Within vdW-DF-cx, In$_5$N$_2$P$_3$ [Imm2, orthorhombic] is found to have a mean atomic volume of 21.6 Å³/atom.
ordered AlAs$_{0.5}$Sb$_{0.5}$ [P-4m2, tetragonal] (uniaxial strain ε = -3% along [100]) was studied in DFT-r2SCAN, where its mean atomic volume equals 25.7 Å³/atom.
In$_5$GaN$_6$ [P3m1, trigonal] (uniaxial strain ε = -2.4% along [0001]) was studied in DFT-PBEsol, where its mean atomic volume equals 14.7 Å³/atom.
half-Heusler yttrium palladium bismuthide [F-43m, cubic] was studied in DFT-r2SCAN, where its mean atomic volume equals 24.9 Å³/atom.
Ag5CuSn6 [P-3m1] was studied in DFT-r2SCAN, where its mean atomic volume equals 22.3 Å³/atom.
Within rigid-ion Morse (force field), BaSrTi2O6 [I4mm] (+4.5% uniaxial strain along [100]) is found to have a mean atomic volume of 12.8 Å³/atom.
Within MACE-MPA-0+D3(BJ) (machine-learned potential), ordered In$_{0.6}$Ga$_{0.2}$Al$_{0.2}$As [R3m, rhombohedral] is found to have a mean atomic volume of 26.2 Å³/atom.
Ta$_5$W [P2/m, monoclinic] was studied in DFT-PBEsol, where its mean atomic volume equals 17.3 Å³/atom.
ordered Sr$_{2.5}$Ca$_{0.5}$Sn$_{0.5}$Ge$_{0.5}$O [Amm2, orthorhombic] was studied in DFT-PBEsol, where its mean atomic volume equals 25.1 Å³/atom.
Within MACE-MPA-0 (machine-learned potential), ordered SrHf$_{0.5}$Zr$_{0.5}$O$_3$ [P2$_1$/c, monoclinic] (+0.8% equibiaxial strain in (001)) is found to have a mean atomic volume of 14.3 Å³/atom.
Within DFT-PBE, δ′-Ti2N [I41/amd] (at 7.5 GPa) is found to have a mean atomic volume of 12.3 Å³/atom. Experimentally, Ti2N (I41/amd) at ambient pressure has a volume of 12.58 Å³/atom (diffraction).
Within rev-vdW-DF2, ordered W$_{0.5}$Mo$_{0.5}$S$_{0.5}$Te$_{1.5}$ [Imm2, orthorhombic] (-2% equibiaxial strain in (010)) is found to have a mean atomic volume of 23.1 Å³/atom.